Calculated properties

According to r2SCANh, Zn4SbSe2I (space group I-42m) has a V/N of 26.4 Å³/atom.
According to DFT (r2SCAN), Rh₂La (space group P6/mmm) has a V/N of 22.0 Å³/atom. When Rh2La (Fd-3m) is measured, the volume is 18.49 Å³/atom (diffraction).
At the r2SCAN+rVV10 level, Ni₄YPSe₄ (space group P3) shows a V/N of 19.0 Å³/atom.
At the r2SCAN+U level, Mn₆NiMg₇O₁₄ (space group R3̄) shows a V/N of 10.0 Å³/atom.
At the DFT (r2SCAN) level, NbSc₂O₅ (space group Pmmn) shows a V/N of 11.2 Å³/atom.
At the DFT (r2SCAN) level, Fe5CoGe2 (space group Pn-3m) shows a V/N of 11.8 Å³/atom.
According to DFT (r2SCAN), Hf₄MgB₆ (space group P6̄m2) has a V/N of 12.2 Å³/atom.
According to r2SCAN+rVV10, NiMo₅P₂ (space group Ima2) has a V/N of 13.7 Å³/atom.
At the DFT (r2SCAN) level, Sc₂Mn₂Zn₆Cd₄LuTl₃S₁₈ (space group P2/m) shows a V/N of 22.5 Å³/atom.
According to HSE06+D3, Cu₂OsTi₈Te (space group P1̄) has a V/N of 15.1 Å³/atom.
At the r2SCAN+rVV10 level, GaRuYSb₃ (space group P4/nmm) shows a V/N of 22.9 Å³/atom.
According to DFT (r2SCAN), LiCl (space group P6₃/mmc) has a V/N of 16.7 Å³/atom. In experiments on LiCl (Fm-3m), the volume is 17.00 Å³/atom (diffraction).
According to r2SCAN+rVV10, Ag2Bi2O3 (space group P1) has a V/N of 17.7 Å³/atom.
At the r2SCAN+rVV10 level, CrAs (space group P4/nmm) shows a V/N of 16.5 Å³/atom. When CrAs (Pnma) is measured, the volume is 15.57 Å³/atom (diffraction).
At the DFT (r2SCAN) level, Be₃Mn₂Zr (space group P6/mmm) shows a V/N of 12.6 Å³/atom.
At the DFT (r2SCAN) level, ZrBeTe (space group Cmcm) shows a V/N of 21.2 Å³/atom.
According to r2SCAN+rVV10, MgSb₂SiTe₆ (space group P3̄) has a V/N of 31.3 Å³/atom.
At the DFT (r2SCAN) level, Zr₂LiPS₂ (space group P6₃/mmc) shows a V/N of 18.4 Å³/atom.
According to DFT (r2SCAN), CoFe₇Hf₄ (space group P3̄m1) has a V/N of 14.5 Å³/atom.
At the DFT (r2SCAN) level, SnCrSrAs₂ (space group Pbcm) shows a V/N of 24.0 Å³/atom.
At the r2SCAN+rVV10 level, K₂SiC₂₃NPF₁₂ (space group P1) shows a V/N of 11.7 Å³/atom.
According to DFT (r2SCAN), Ni₇Co₃ (space group C2/m) has a V/N of 10.6 Å³/atom.
According to r2SCAN+U, FePO₄ (space group P1̄) has a V/N of 12.5 Å³/atom. In experiments on FePO4 (P3121), the volume is 13.73 Å³/atom (diffraction).
According to r2SCAN+rVV10, MoScSbO₆ (space group P1̄) has a V/N of 18.6 Å³/atom.